Calculated properties

* NiMg2 (space group I4/mcm): DFT-PBE atomic volume 17.3 Å3/atom [expt.: NiMg2 (P6222): volume = 17.25 Å³/atom (diffraction)]
* CaZn2P2 (space group P-3m1): DFT-PBEsol ΔHf -0.71 eV atom⁻¹
* VTaCN (space group P3m1): SevenNet-0 (machine-learned potential) C44 45.61 GPa
* cubic SrTiO3 (space group Pm-3m), -1.2% uniaxial strain along [111]: PBE0 calculated energy gap 4.04 eV [expt.: unstrained SrTiO3 (cubic perovskite, Pm-3m): band gap = 3.2 eV]
* Pb2In6RhEu2 (space group P4/mmm): PBE+U a-axis lattice constant 4.736 Å, lattice parameter c 13.11 Å
* Al2ScP3 (space group P-6m2): DFT-PBE (remark: doubtful: it includes the strain energy of another functional's geometry) ΔHf -0.70 eV atom⁻¹
* Ga6PAs5 (space group P3m1): GFN1-xTB (tight binding) atomic volume 23.8 Å3/atom
* half-Heusler BiNiY: DFT (LDA) calculated energy gap 0.25 eV
* 3R-tantalum(IV) selenide (space group R3m): PBE+D3(BJ) out-of-plane (c-axis) ρλ product 113.6 10⁻¹⁶ Ω m²
* ZnCd4SeS4 (space group Cm): Stillinger-Weber (force field) atomic volume 24.3 Å3/atom
* WTaS2Se2 (space group P3m1), +3% biaxial strain in the (0001) plane: PBE+D3(BJ) electronic DOS in a window of about ±0.2 eV centered on the Fermi energy 0.436 states/eV per atom, total energy per atom referenced to zero strain 24.99 meV/atom, half-trace of the in-plane stress tensor (compression negative) 6.726 GPa
* TaCu3Te3Se (space group R3m), -1.2% biaxial strain in the (10-10) plane: PET-OMat-S+D3(BJ) (machine-learned potential) atomic volume 23.4 Å3/atom